Simulation summary

SrCa3Br8 (space group R-3m)
functional: HSE06
calculated band-gap energy: 5.67 eV

AgCoCr₄Se₈ (space group #216)
functional: HSE06
calculated band-gap energy: 0.00 eV

HfZr₂TaN (space group #123)
functional: r2SCAN
calculated band-gap energy: 0.00 eV

Li₆CaAmO₆ (space group #163)
functional: HSE06
calculated band-gap energy: 2.42 eV

Mn₁₅CrO₃₂ (space group #12)
functional: HSE06
calculated band-gap energy: 2.36 eV

CuNb₃O₈ (space group #14)
functional: HSE06
calculated band-gap energy: 1.78 eV
expt.: band gap = 1.27 eV (powder, optical absorption edge)

K2Zn2BiSb (space group P-6m2)
functional: HSE06
calculated band-gap energy: 0.40 eV

YScHf₂N₄ (space group #74)
functional: HSE06
calculated band-gap energy: 0.00 eV

BaAgAs (space group I41md)
functional: HSE06
calculated band-gap energy: 0.55 eV

Sc₃Se₂ (space group #62)
functional: r2SCAN
calculated band-gap energy: 0.00 eV

Y₄CBrCl₄ (space group #12)
functional: r²SCAN+rVV10
calculated band-gap energy: 0.00 eV

CsCuPaS₄ (space group #11)
functional: HSE06
calculated band-gap energy: 0.00 eV

RbCoScCl₆ (space group #5)
functional: HSE06
calculated band-gap energy: 4.49 eV

Rb₃Ce₂PuTe₆ (space group #12)
functional: HSE06
calculated band-gap energy: 2.00 eV

Cs3Sr2CaCl9 (space group P-3m1)
functional: HSE06
calculated band-gap energy: 6.54 eV

FrSeO₂Cl (space group #11)
functional: HSE06
calculated band-gap energy: 3.12 eV

Sr₃Ga₃Ge₂ (space group #63)
functional: r2SCAN
calculated band-gap energy: 0.00 eV

Zr₃Co₄As₄ (space group #6)
functional: HSE06
calculated band-gap energy: 0.00 eV

BaAgScS₃ (space group #63)
functional: HSE06
calculated band-gap energy: 2.17 eV

Rb2LiCuCl4 (space group Fddd)
functional: r²SCAN+rVV10
calculated band-gap energy: 2.93 eV

Na₃Sr₂OsO₆ (space group #12)
functional: HSE06
calculated band-gap energy: 2.95 eV

Ni(BrO₄)₂·6H₂O (space group #147)
functional: r²SCAN+rVV10
calculated band-gap energy: 3.03 eV

C₈H₆Cl₂CuN₂ (space group #12)
functional: HSE06
calculated band-gap energy: 2.79 eV

TlYZnSe₃ (space group #63)
functional: HSE06
calculated band-gap energy: 2.72 eV